(100) BaSr₄Ca₈ surface (No. 12), 12.6 Å thick; DFT (PBEsol); surface formation energy: 0.53 J/m2
Zr₂CoNi₃Ge₃ (No. 38); MGGAC; electronic DOS in a window of about ±0.4 eV centered on the Fermi energy: 0.623 states/eV per atom
CaYPt₂ (No. 123), neutral missing Pt atom, calculated in a cell of 32 atoms; DFT (PBEsol); electronic DOS in a window of about ±0.4 eV centered on the Fermi energy: 0.438 states/eV per atom
YGaI4 (C2/m), sheet, 3 layers; DFT-LDA; orientationally averaged effective hole mass (harmonic average): 0.402 m₀
CrRh4 (I4/m), (110) surface, 4.2 Å film; DFT (PBEsol); surface formation energy: 3.06 J/m2
AgC₄NH₃I (No. 2), Al atom occupying a C lattice site (site 3 of 4), 1/16 substitution; DSH (remark: doubtful); computed widest band gap in the vicinity of the Fermi level: 2.591 eV [observed: undoped AgC4NH3I (P-1): optical gap = 2.92 eV (powder, diffuse reflectance)]
Nb₆C₅N (No. 162), neutral interstitial C, calculated in a cell of 36 atoms; DFT (r2SCAN); maximum host-atom displacement Δr_max: 0.351 Å
MnGa₄ (No. 166), Cr atom occupying a Mn lattice site, 1/6 substitution; DFT (r2SCAN); electronic DOS in a window of about ±0.4 eV centered on the Fermi energy: 0.244 states/eV per atom; electron spin polarization in an energy window around EF: -1.21 %; net spin magnetization integrated over the cell: 0.398 μ_B; largest atomic spin magnetic moment: 1.904 μ_B